Ge1 S4 Si1 (I-4, no. 82)
functional: HSE06 hybrid DFT
unit cell dimension a: 5.648 Å
c: 8.829 Å
ρ_calc: 2.700 g/cc
nearest-neighbor distance averaged over all atoms: 2.144 Å

Co1 Pd1 (R-3m, no. 166), pressure: 12 GPa
functional: GGA-PBEsol
unit cell dimension a: 2.595 Å
c: 12.47 Å
ρ_calc: 11.33 g/cc
nearest-neighbor distance averaged over all atoms: 2.562 Å
shortest bond length from Pd to its first coordination sphere: 2.562 Å
first-shell Pd bond distance (max.): 2.595 Å

Ga5 La3 Pt1 (P-62m, no. 189)
functional: r2SCAN meta-GGA
unit cell dimension a: 7.293 Å
c: 4.417 Å
ρ_calc: 7.839 g/cc
nearest-neighbor distance averaged over all atoms: 2.871 Å

Ba1 Li1 Te3 Y1 (P21/m, no. 11)
functional: HSE06 hybrid DFT
unit cell dimension a: 9.357 Å
b lattice parameter: 4.515 Å
c: 9.923 Å
ρ_calc: 5.053 g/cc
nearest-neighbor distance averaged over all atoms: 2.983 Å
β (conventional cell): 105.1 °

Fe3 In2 Ti1 (P4/mmm, no. 123)
functional: GGA-PBEsol
remark: doubtful
unit cell dimension a: 3.021 Å
c: 9.458 Å

Co2 Ni1 Pt6 (Fmmm, no. 69)
functional: r2SCAN meta-GGA
unit cell dimension a: 3.843 Å
b lattice parameter: 11.34 Å
c: 11.54 Å
ρ_calc: 17.78 g/cc
nearest-neighbor distance averaged over all atoms: 2.601 Å

Cr2 Mo1 N4 V1 (P-6m2, no. 187), biaxially strained by -0.75% in the (0001) plane
functional: r2SCAN meta-GGA
unit cell dimension a: 2.743 Å
c: 10.54 Å
ρ_calc: 7.420 g/cc
nearest-neighbor distance averaged over all atoms: 2.048 Å
shortest bond length from Mo to its first coordination sphere: 2.117 Å
first-shell Mo bond distance (max.): 2.117 Å

La8 S1 Sb2 Se1 Te4 (C2/m, no. 12)
functional: r2SCAN meta-GGA
unit cell dimension a: 15.59 Å
b lattice parameter: 9.010 Å
c: 9.084 Å
ρ_calc: 6.269 g/cc
nearest-neighbor distance averaged over all atoms: 3.121 Å
β (conventional cell): 124.8 °

Ba2CoZnO2S2 (P3m1), +1.2% biaxial strain in the (0001) plane
functional: r2SCAN meta-GGA
unit cell dimension a: 4.100 Å
c: 11.76 Å
ρ_calc: 4.800 g/cc
nearest-neighbor distance averaged over all atoms: 2.181 Å
shortest bond length from O to its first coordination sphere: 1.841 Å
first-shell O bond distance (max.): 1.882 Å

Ge5 Ti3 V3 (C2/m, no. 12)
functional: GGA-PBE
unit cell dimension a: 18.36 Å
b lattice parameter: 5.080 Å
c: 7.814 Å
β (conventional cell): 115.1 °

AgP2VS6 (P2/c)
functional: r2SCAN+D3(BJ)
unit cell dimension a: 6.685 Å
b lattice parameter: 10.67 Å
c: 5.847 Å
ρ_calc: 3.419 g/cc
nearest-neighbor distance averaged over all atoms: 2.117 Å
β (conventional cell): 105.7 °
observed: a = 6.755, b = 10.684, c = 5.921 Å (diffraction, on the paper's own axes)

Cu1 Nb4 Ru1 W2 (R-3m, no. 166)
functional: r2SCAN meta-GGA
unit cell dimension a: 4.505 Å
c: 22.13 Å
ρ_calc: 11.58 g/cc
nearest-neighbor distance averaged over all atoms: 2.751 Å